Simulation summary

r2SCAN+rVV10 predicts that a two-dimensional crystal of AuI (gold monoiodide) (P4_2/ncm) (thickness of 3 layers) has a directional harmonic mean hole mass ⟨1/mh*⟩⁻¹ of 0.392 mₑ. PBEsol predicts that ordered Mg0.25Cd0.75S0.25Se0.25Te0.5 (Pmm2) has a directional harmonic mean hole mass ⟨1/mh*⟩⁻¹ of 0.523 mₑ, a shear modulus (VRH average) of 14.39 GPa, an isotropic Young's modulus in the Voigt–Reuss–Hill (VRH) scheme of 39.12 GPa, a maximum phonon frequency at Γ (simulation cell) of 316.1 cm⁻¹ and an energy of mixing ΔE_mix (reference states: Cd4SSeTe2 and Mg4SSeTe2, both in space group Pmm2) of -7.755 meV atom⁻¹. PBEsol gives BaSrZr2O6 (I-42m) (remark: doubtful) a directional harmonic mean hole mass ⟨1/mh*⟩⁻¹ of 2.357 mₑ. mBJ gives LiGeTaO5 (Pnma) a directional harmonic mean hole mass ⟨1/mh*⟩⁻¹ of 3.247 mₑ. LDA gives Al3P2As (Pmn21) a directional harmonic mean hole mass ⟨1/mh*⟩⁻¹ of 0.396 mₑ. r2SCAN+D3(BJ) gives 4H-cadmium(II) iodide a directional harmonic mean hole mass ⟨1/mh*⟩⁻¹ of 0.744 mₑ. PBEsol predicts that Pb2LaNbS3O3 (Pmm2) has a directional harmonic mean hole mass ⟨1/mh*⟩⁻¹ of 1.040 mₑ. r²SCAN gives Sc3B5N8 (Cm) (remark: doubtful) a directional harmonic mean hole mass ⟨1/mh*⟩⁻¹ of 1.238 mₑ. PBE gives Sc6InGa2N9 (P-31m) (remark: doubtful) a directional harmonic mean hole mass ⟨1/mh*⟩⁻¹ of 0.554 mₑ. PBE+D3(BJ) predicts that a two-dimensional crystal of ordered AlSe0.5S0.5 (P6_3mc) (thickness of 3 layers) has a directional harmonic mean hole mass ⟨1/mh*⟩⁻¹ of 4.741 mₑ. LDA predicts that a two-dimensional crystal of germanane (germanium monohydride) (P-3m1) (1L) has a directional harmonic mean hole mass ⟨1/mh*⟩⁻¹ of 0.101 mₑ. vdW-DF-cx predicts that ScIn2N3 (Cc) (remark: doubtful) has a directional harmonic mean hole mass ⟨1/mh*⟩⁻¹ of 1.154 mₑ. PBEsol+D3 gives ordered Cs0.5Rb0.5TlCl3 (F-43m) a directional harmonic mean hole mass ⟨1/mh*⟩⁻¹ of 0.606 mₑ. PBE predicts that Ti2GeO6 (C222) (remark: doubtful) has a directional harmonic mean hole mass ⟨1/mh*⟩⁻¹ of 2.208 mₑ. r2SCAN+D3(BJ) predicts that BiSbSe3 (R3m) has a directional harmonic mean hole mass ⟨1/mh*⟩⁻¹ of 0.240 mₑ. r2SCAN+rVV10 gives rhombohedral molybdenum(IV) sulfide a directional harmonic mean hole mass ⟨1/mh*⟩⁻¹ of 0.657 mₑ. When MoS2 (2H, P63/mmc) is measured, the hole mass is 0.8 m_e (in the basal plane, 20 K, ARPES).